(0 1 0) yellow-phase cesium lead iodide surface, 9.5 Å thick layer
functional: DFT-PBEsol
valence band maximum below the vacuum level: 5.7 eV
expt.: CsPbI3 (orthorhombic perovskite, Pnma): ionisation energy = 6.25 eV (film, UPS with fitted band onset)

(0 1 0) HfO4Sn surface (Pnc2), 9.8 Å thick layer
functional: DFT-r2SCAN
valence band maximum below the vacuum level: 7.9 eV

GaInSe2, free-standing 2D crystal
functional: vdW-DF-C09
remark: doubtful
valence band maximum below the vacuum level: 6.1 eV

(1 0 0) rutile titanium dioxide surface (P42/mnm), 9.2 Å thick layer
functional: DFT-PBE
valence band maximum below the vacuum level: 7.7 eV
expt.: TiO2 (P42/mnm): ionisation energy = 8 eV ((110) face)

(10-10) wurtzite gallium arsenide surface (P63mc), 10.4 Å thick layer
functional: DFT-PBE
valence band maximum below the vacuum level: 4.9 eV
expt.: GaAs (F-43m): ionisation energy = 5.4 eV (clean surface prepared in UHV, approximate)

PbSiGe2 (Cm), (010) surface, 4.2 Å film
functional: DFT-r2SCAN
valence band maximum below the vacuum level: 4.8 eV

(11-20) AsHg2I surface (R3m), 4.5 Å thick layer
functional: DFT-PBE
valence band maximum below the vacuum level: 5.4 eV

(0 1 0) CdMg2O3 surface (Immm), 6.7 Å thick layer
functional: PBE0@PBE
valence band maximum below the vacuum level: 6.6 eV